{"formula": "In5AgCu", "sg": "I4mm, no. 107", "xc": "DFT-PBEsol", "density of states within about 0.2 eV of the Fermi level [states/eV per atom]": 0.434}
{"formula": "NbW6Al", "sg": "R-3m, no. 166", "xc": "DFT (r2SCAN)", "bulk modulus [GPa]": 269}
{"formula": "FeCo2Ga4", "sg": "I4/mmm, no. 139", "case": "under biaxial strain of -1.2% in the (001) plane", "xc": "PET-OMat-S (machine-learned potential)", "energy relative to the unstrained cell [meV/atom]": 2.238, "mean in-plane stress, positive in tension [GPa]": -2.187}
{"formula": "Hf2CrSi2", "sg": "C2/m", "case": "spins ferromagnetic", "xc": "DFT (r2SCAN)", "density of states within about 0.4 eV of the Fermi level [states/eV per atom]": 0.521, "spin polarisation near the Fermi level [%]": -1.51, "largest spin moment on one atom [μB]": 1.977}
{"formula": "CaMg2Ge2", "sg": "I4/mmm, no. 139", "xc": "DFT (LDA)", "density of states within about 0.2 eV of the Fermi level [states/eV per atom]": 0.362}
{"formula": "pseudocubic cadmium indium selenide", "xc": "DFT-PBEsol", "elastic constant C33 [GPa]": 40.83, "elastic constant C44 [GPa]": 21.75, "Poisson's ratio (Hill average)": 0.286, "longitudinal speed of sound in a polycrystal [km/s]": 3.140, "transverse speed of sound in a polycrystal [km/s]": 1.720, "elastic Debye temperature [K]": 187.4}
{"formula": "GeGaSbSe", "sg": "P3m1, no. 156", "xc": "PET-OMat-S+D3(BJ) (machine-learned potential)", "bulk modulus [GPa]": 34}
{"formula": "Cu2Al3", "sg": "P-3m1, no. 164", "case": "+1.6% equibiaxial strain in (10-10), other strain components zero", "xc": "r²SCAN+D3(BJ)", "density of states within about 0.2 eV of the Fermi level [states/eV per atom]": 0.237}
{"formula": "Cd5HgS5Te", "sg": "P3m1, no. 156", "xc": "PBE0", "remark": "doubtful: the result may owe much to the strain of another method's geometry", "calculated smallest direct gap [eV]": 0.986}
{"formula": "Ag3AsS4 (silver thioarsenate)", "sg": "I-42m, no. 121", "xc": "DFT-PBEsol", "volume [Å³/atom]": 21.9, "experimental value": "Ag3AsS4 (Pmn21): volume 22.33 Å³/atom (diffraction)"}
{"formula": "C6H6BIO2", "sg": "P-1", "xc": "PET-OMat-S+D3(BJ) (machine-learned potential)", "volume [Å³/atom]": 11.7, "experimental value": "volume 12.37 Å³/atom (193 K, diffraction)"}
{"formula": "WCo3", "sg": "P-6m2, no. 187", "xc": "PBEsol+DMFT", "largest lasting moment of a d shell in the paramagnet [μB]": 0.803, "largest instantaneous moment of a d shell [μB]": 1.623, "mass enhancement of the quasiparticles": 1.977}
{"formula": "K2Zr2O5", "sg": "C2/m", "case": "on the lattice of K2Ti2O5", "xc": "DFT-PBEsol", "median energy of the optical transitions [eV]": 8.903}
{"formula": "Pt2Cu7", "sg": "P-31m, no. 162", "xc": "BLYP", "remark": "doubtful: it includes the strain energy of another functional's geometry", "formation energy [eV/atom]": -0.02}
{"formula": "PtNi3Si2", "sg": "P-6m2, no. 187", "xc": "WC", "calculated band gap [eV]": 0.00}
{"formula": "TaNi5", "sg": "F-43m", "xc": "AM05", "remark": "doubtful: it includes the strain energy of another functional's geometry", "formation energy [eV/atom]": -0.25}
{"formula": "ScFe2AlO6", "sg": "P4/mmm, no. 123", "xc": "SevenNet-l3i5 (machine-learned potential)", "lowest optical phonon at the zone centre (negative if imaginary) [cm⁻¹]": -334.2}
{"formula": "Ruddlesden-Popper Ba2SnO4", "sg": "I4/mmm", "xc": "TASK", "electron effective mass [m_e]": 0.45}
{"formula": "MnRh5Cu2", "sg": "I4/mmm, no. 139", "case": "under biaxial strain of -0.8% in the (100) plane", "xc": "HSEsol", "calculated band gap [eV]": 0.00}
{"formula": "K3In2Br5", "sg": "I4/mmm, no. 139", "case": "under biaxial strain of -1.2% in the (100) plane", "xc": "DFT (r2SCAN)", "volume [Å³/atom]": 35.7}
{"formula": "PtPd2Au", "sg": "P4/mmm, no. 123", "case": "under biaxial strain of +3% in the (001) plane", "xc": "PET-OMat-S (machine-learned potential)", "energy relative to the unstrained cell [meV/atom]": 7.693, "mean in-plane stress, positive in tension [GPa]": 2.357}
{"formula": "La3Ru2Ge3", "sg": "C2/m, no. 12", "case": "under biaxial strain of +1% in the (010) plane", "xc": "DFT (r2SCAN)", "volume [Å³/atom]": 24.0}
{"formula": "Y3GaSe2", "sg": "Immm", "xc": "OFR2", "remark": "doubtful: it includes the strain energy of another functional's geometry", "formation energy [eV/atom]": -1.57}
{"formula": "Nb10Pb7", "sg": "P-31m, no. 162", "case": "under biaxial strain of -1.6% in the (0001) plane", "xc": "PET-MAD-S 1.6 (machine-learned potential)", "volume [Å³/atom]": 20.9}